crystal, space group, case, theory, remark, ionization energy [eV], experiment
ordered BiSbSe0.5S0.5Te2, -, "neutral Te-site vacancy (site 4 of 4) in a sheet, 20-atom supercell", RPBE+D3, doubtful, 5.19, -
(110)-oriented chalcopyrite cadmium germanium diarsenide surface, -, 16.8 Å thick, GGA-PBE, -, 4.93, -
gallium(III) antimonide (GaSb), -, "(110) film, thickness ≈ 9 Å", GGA-PBEsol, -, 4.55, -
CsRbH2, R-3m, "(11-20) surface, 10.7 Å film", PBE+D4, -, 2.93, -
GST-124 (GeSb2Te4), R3m, "sheet, 2-layer-thick film", HSE, doubtful, 4.22, -
(11-20)-oriented Pb3Sn2SSe4 surface, R3m, 6.4 Å thick, r²SCAN, -, 4.51, -
(11-20)-oriented CuPt-ordered In0.5Ga0.5Sb surface, R3m, 11.4 Å thick, AM05, -, 4.49, -
antimony(III) selenide (Sb2Se3), Pnma, "sheet, layer number N = 1", PBE+D2, -, 5.17, "Sb2Se3 (orthorhombic, Pbnm setting, Pnma): ionisation energy = 5.13 eV ((100) face, XPS valence band edge and secondary electron cut-off)"
(11-20)-oriented CuPt-ordered In0.5Ga0.5As surface, R3m, 4.2 Å thick, PW91, -, 5.20, -
Si2N2O, -, "(010) film, about 8 Å thick, with Sb for the outermost N", r2SCAN+D3(BJ), -, 4.40, -
(100)-oriented ordered In0.75Ga0.25Te0.5Se0.5 surface, C2, 12.2 Å thick, GGA-PBEsol, "doubtful: the cells may differ in a second way, such as a distortion that only some of them made, so their differences needn't come from the stated change", 4.83, -
galena (PbS), Fm-3m, "(001) surface, 8.9 Å film", GGA-PBEsol, -, 4.42, PbS (Fm-3m): ionisation energy = 5 eV (photoemission threshold)
half-Heusler LiCdAs, F-43m, "(110) surface, 11.2 Å film", HSE, -, 4.61, -
SbBiSeTe2, R3m, "sheet, 2-layer-thick film", HSE06@PBE, doubtful, 4.93, -
(100)-oriented Ga2AlAsSb2 surface, Imm2, 8.6 Å thick, r²SCAN, -, 4.88, -
Bi5SbTe9, -, sheet, rev-vdW-DF2, -, 5.37, -
PdPtF6, R-3, "(11-20) surface, 7.9 Å film", r²SCAN, -, 8.05, -
(010)-oriented BeCd4Se2Te3 surface, Cm, 6.5 Å thick, r²SCAN, -, 5.74, -
rutile TiO2, P42/mnm, "(101) surface, 9.9 Å film", PBE+U, -, 6.70, TiO2 (P42/mnm): ionisation energy = 8.2 eV ((110) face)
gallium(III) arsenide (GaAs), -, "(110) film, roughly 8 Å in thickness, outermost As sites occupied by Sb", GGA-PBEsol, -, 4.41, -
(11-20)-oriented ordered Ga0.4Al0.6P0.8As0.2 surface, R3m, 5.8 Å thick, GGA-PBEsol, -, 5.51, -
(100)-oriented ferroelectric orthorhombic hafnium dioxide surface, -, 5.2 Å thick, GGA-PBEsol, -, 7.44, -
lead dibromide (PbBr2), P4_2/mnm, "(100) face, 17.6 Å thick", HSE06@PBE, "doubtful: the step to a band edge, which was taken from another method's bands, may not hold here", 7.07, -
(110)-oriented Cs3BrI2 surface, P4/mmm, 12.5 Å thick, HSE06@PBE, -, 5.74, -